{"compound": "B2 LaMg", "space_group": "Pm-3m, no. 221", "system": "compare: elements", "observed": "volume 31.17 Å³/atom (diffraction), formation enthalpy -4.3 kcal/mol, or -0.0932 eV/atom (298 K)", "method": "RPBE", "GGA-RPBE atomic volume [Å^3/atom]": 32.39, "E_form (GGA-RPBE) [eV/atom]": -0.123}
{"compound": "double perovskite Ba2YSbO6", "method": "TASK", "calculated direct–fundamental bandgap difference (TASK) [eV]": 0.04}
{"compound": "UAs2", "space_group": "P4/nmm, no. 129", "observed": "volume 21.15 Å³/atom (diffraction)", "method": "DFT-r2SCAN", "V/N [Å^3/atom]": 21.9}
{"compound": "Mn2SnBr6", "space_group": "Pnnm", "method": "r2SCAN+U+rVV10", "highest magnetic moment on any atom [μ_B]": 4.55, "spontaneous magnetization [T]": 0.00, "magnetic energy difference ΔE = E_other − EFM (lowest-energy other order) [meV per magnetic atom]": -15}